In the lab, CuAl (body-centred orthorhombic) shows a Young's modulus of 138 GPa. Calculations on CuAl (space group Pmmn) with PET-OMAD-S (machine-learned potential) yield a G$_{VRH}$ of 52.35 GPa, a Hill Young's modulus E$_H$ of 136.0 GPa, a maximum zone-centre phonon frequency ω$_{max}$ of the modelled cell of 346.9 cm-1, a Poisson's ratio (Voigt–Reuss–Hill average) of 0.299, a longitudinal sound velocity v$_l$ (polycrystalline) of 5.663 km s⁻¹ and a polycrystalline transverse sound velocity of 3.033 km s⁻¹.
With HSE06, we obtain for In$_4$AsP$_3$ (space group Pm$\bar{3}$m) (+1% [110] uniaxial strain) a V/N of 21.3 A^3/atom.
Calculations on RbGaSbH (space group P3m1) with SevenNet-l3i5+D3(BJ) (machine-learned potential) yield a lowest ω$_{opt}$(Γ) (< 0 if imaginary) of 65.45 cm-1.
Calculations on CaLaPt$_2$As$_2$ (space group P$\bar{3}$m1) with r2SCAN+rVV10 yield a computed band gap of 0.00 eV.
With r2SCAN, we obtain for TaB (space group Cmcm) (remark: without LO-TO splitting) an ω$_{max}$(Γ) of 606 cm-1.
As measured, unstrained BaTiO3 (P4mm) has an electronic permittivity of 5.8 (from n squared) and a refractive index of 2.365 (at 546 nm). With r2SCAN, we obtain for rhombohedral BaTiO$_3$ ((11$\bar{2}$0)-plane biaxial strain: +1.6%, cell clamped out of plane) a lowest ω$_{opt}$(Γ) (< 0 if imaginary) of 152.9 cm-1, an average high-frequency dielectric constant of 5.020 and a polarization-averaged long-wavelength refractive index of 2.240.
As measured, unstrained In2O3 (cubic bixbyite, Ia-3) has a band gap of 2.7 eV (single crystal, photoemission). With optB88-vdW, we obtain for Rh2O3(II)-type In$_2$O$_3$ (+3% (010) biaxial strain) a computed band gap of 0.76 eV.
With r2SCAN+D3(BJ)-ATM, we obtain for CsAcS$_2$ (space group R$\bar{3}$m) a static k value of 10.9.
With EAM (force field), we obtain for WPt$_3$ (space group P4/mmm) a V/N of 15.7 A^3/atom.
With PBEsol, we obtain for Mg$_2$CdZnO$_4$ (space group P$\bar{4}$m2) (+1% [001] uniaxial strain, lateral dimensions fixed) (remark: doubtful) a static k value of 8.2.
Calculations on ScInN$_2$ (space group R$\bar{3}$m) with r2SCAN yield a CBM effective mass of 0.73 m₀.
Calculations on Sc2ZrN3 (space group I4/mmm) with PBEsol yield a V/N of 11.3 A^3/atom.
With PBEsol+D3(BJ), we obtain for AsTe$_2$ (space group C2/m) ([001], [010] shear strain component = +3%) a lowest ω$_{opt}$(Γ) (< 0 if imaginary) of 39.24 cm-1.
With r2SCAN, we obtain for MgPb4Se2Te3 (space group R3m) a V/N of 40.5 A^3/atom.
Experimentally, unstrained AgAlSe2 (I-42d) has a band gap of 2.5 eV. Calculations on AgAlSe$_2$ (space group P3m1) (-0.5% (0001) biaxial strain) with LDA yield a computed smallest direct gap of 1.021 eV.
Calculations on ScAu$_5$ (space group P$\bar{6}$2m) with PBEsol yield a c$_{44}$ of 31.01 GPa, an unscreened plasma energy averaged over polarisation directions of 5.382 eV, an intraband plasma frequency ω$_p$ (E ∥ ab) of 4.650 eV, a Drude plasma energy ħω_p along the c axis of 6.607 eV, a direction-averaged resistivity scaling figure of merit (ρ$_{0λ}$) of 12.10 10⁻¹⁶ Ω m² and a product of resistivity and electron mean free path in the ab plane of 14.08 10⁻¹⁶ Ω m².